## Mg2ScGa3O8 in R-3m
PBEsol results
electron effective mass: 0.31 m_e

## ScPb2TaO6 in Amm2
PBE results
remark: doubtful
electron effective mass: 0.36 m_e

## LaLuAl2O6 in I-42m
PBEsol results
electron effective mass: 0.69 m_e

## AlF3 in Pm-3m, under biaxial strain of +2% in the (001) plane, other dimensions fixed
r2SCAN results
electron effective mass: 0.55 m_e

## GaN in P63/mmc
LDA (VWN) results
electron effective mass: 0.20 m_e
experiment: GaN (P63mc): electron mass 0.22 m_e (300 K, experimental literature value)

## RbNiF3 in Pm-3m
PBEsol results
electron effective mass: 2.24 m_e

## Y2GaN3 in I4/mmm
PBE results
electron effective mass: 0.25 m_e

## WMoTe4 in P-3m1, under biaxial strain of +1.5% in the (0001) plane, other dimensions fixed
rev-vdW-DF2 results
remark: doubtful
electron effective mass: 0.54 m_e

## PbZrO3 in Amm2, (001) biaxial strain, ε = +2%
LDA results
electron effective mass: 0.32 m_e

## 2H-WSe2, +3% [1-100]/[0001] shear strain
r2SCAN results
remark: doubtful
electron effective mass: 0.45 m_e

## ZnO
PW91 results
electron effective mass: 0.16 m_e
experiment: electron mass 0.24 m_e (wurtzite)

## In3GaSe4 in P3m1
r²SCAN+D4 results
electron effective mass: 0.11 m_e

## ZrSi5C6 in P3m1
LDA results
electron effective mass: 0.30 m_e

## W3MoS5Se3 in Pm, at 2 GPa
rev-vdW-DF2 results
remark: doubtful
electron effective mass: 0.79 m_e

## NiSb2F12 in P-1
LDA results
remark: doubtful
electron effective mass: 3.68 m_e

## hexagonal La2O3 in P-3m1
PBE results
remark: doubtful
electron effective mass: 1.51 m_e

## Li4PbN2 in I41/amd
PBE+D3(BJ) results
remark: doubtful: the gap is so narrow that the bands may be inverted
electron effective mass: 0.16 m_e

## alpha-HGaO2, uniaxial [010] strain of +1.5%
PBEsol results
electron effective mass: 0.29 m_e

## SnSSe in C2/m, uniaxial [010] strain of +1%
r²SCAN+rVV10 results
electron effective mass: 0.34 m_e

## Rb2TaNbO6 in Pmm2
PBEsol results
electron effective mass: 0.49 m_e

## AgCdVO4 in Pnma, -3.6% strain along the [001] axis, no transverse cell relaxation
LAK results
electron effective mass: 0.98 m_e

## spinel Y2CdS4 in Fd-3m, at 1 gigapascals
PBEsol results
electron effective mass: 0.22 m_e

## LaTiTaO6 in Pna21, (001) biaxial strain, ε = -2.25%
TPSS results
remark: doubtful
electron effective mass: 1.83 m_e

## K2SeBr6 in Fm-3m, +2.25% biaxial strain in the (001) plane
PBEsol results
electron effective mass: 0.32 m_e

## MgCdZnTe3 in P3m1
MS2 results
electron effective mass: 0.12 m_e

## SiO2 in P6322, -1.2% biaxial strain in the (0001) plane
PBE results
electron effective mass: 0.56 m_e
experiment: SiO2 (amorphous): electron mass 0.5 m_e (film, tunnelling effective mass, thermally grown thin oxide, Fowler-Nordheim tunnelling)

## CdHgZnTe3 in Cm
PBE results
remark: doubtful: the gap is so narrow that the bands may be inverted
electron effective mass: 0.02 m_e

## CsH2PO4 in P21/m
LDA results
electron effective mass: 0.46 m_e

## AgCuBr2 in P3m1, (0001) biaxial strain, ε = +1%
optB88-vdW results
electron effective mass: 0.18 m_e

## CsPb2Br5 in I4/mcm
LDA results
electron effective mass: 0.44 m_e

## SnSiC2 in P3m1
PBEsol results
electron effective mass: 0.41 m_e

## Tl2CdSe2O6 in R-3m, in the unit cell of K2CdSe2O6
revTPSS results
remark: doubtful
electron effective mass: 0.67 m_e